Computed values

[r2SCAN+rVV10] K2MoBr6 (P4/mnc): maximum magnetic moment on an individual atom = 1.48 μ_B, volume magnetization μ0M = 0.00 T, magnetic energy difference ΔE = E_other − EFM (lowest-energy other order) = -7 meV per magnetic atom
[r2SCAN+U] Ni2InOF5 (I41md): magnetic moment per atom = 0.0 μB/atom
[a learned potential, on a structure that the potential relaxed and DFT didn't] CdAsO2Cl (P21): equilibrium volume V0 from ML force field relaxation only (no DFT relaxation) = 16.75 Å³ per atom, formation energy from a machine-learning potential on its own relaxed structure without DFT relaxation = -1.390 eV/atom, machine-learned force field energy above the hull of competing phases (MLFF-optimised geometry, not optimised by DFT) = 0.0 meV per atom
[r²SCAN] Zr6Sn2Ge (P-62m): magnetic moment per atom = 0.0 μB/atom
[r²SCAN] montroydite (HgO) (Pnma): r2SCAN-calculated ε_inf = 5.33
[HSE06] LiLa2FeO6 (R-3): calculated minimum direct band gap = 2.88 eV, theoretical density = 6.49 g/cm³, energy relative to competing phases = 26 meV per atom
[r²SCAN] CaFeO(BO3) (Ama2): calculated minimum direct band gap = 1.58 eV
[r²SCAN] MoMnP (P21/m): theoretical density = 7.46 g/cm³, energy relative to competing phases = 59 meV per atom, cohesive energy (E_coh) = 4.54 eV/atom, N(EF) = 0.47 per eV per atom
[r2SCAN+rVV10] rhombohedral Ac3SbTe3 (R3c): magnetic moment per atom = 0.0 μB/atom
[r²SCAN] trigonal B3CrP5 (P3m1): formation enthalpy = -0.4 eV/atom
[r2SCAN+U] monoclinic Mn3Na5O8 (C2) (remark: the magnetic order is undecided): magnetic moment per atom = 0.0 μB/atom
[HSE06] monoclinic LuO4RbSi (P2_1): cell volume per atom = 16 Å³ per atom
[r²SCAN] cubic H8NiV3 (Pm-3m): magnetic moment per atom = 0.1 μB/atom
[r²SCAN] hexagonal AlAuMg (P-62m): calculated band-gap energy = 0.0 eV
[r2SCAN+U] hexagonal Ba2CoO6Ru (P6_3mc): cell volume per atom = 13 Å³ per atom
[r²SCAN] HfNi3B2 (P6222): formation enthalpy = -0.5 eV/atom
[HSE06] La4Sn2BrCl3 (P-3m1): calculated band-gap energy = 0.6 eV
[DD-r2SCANH with spin-orbit coupling] trigonal thallium aluminum molybdate (P-3m1): calculated band-gap energy = 6.6 eV
[r2SCAN linear response, mean field] cubic Fe7Ni (Im-3m), transition: Curie: Curie temperature TC in the mean-field approximation (linear-response method) = 2313 K
[HSE06] tetragonal Cl4K2OTc (P4/mmm): calculated band-gap energy = 2.2 eV
[PBE] α-trimagnesium dibismuthide (P-3m1): rigidity modulus = 15 GPa, modulus of elasticity = 38 GPa; vs experimental value: shear modulus 13.4 GPa (resonant ultrasound spectroscopy), Young's modulus 36 GPa (by resonant ultrasound spectroscopy)
[PBE] cubic RuZr3 (Pm-3n): formation enthalpy = -0.1 eV/atom
[r2SCAN+rVV10] orthorhombic As3Ca3Ga (Pnma): bulk elastic modulus = 52 GPa
[HSEsol] tetragonal AgBBe2Se4 (I-42m): cell volume per atom = 18 Å³ per atom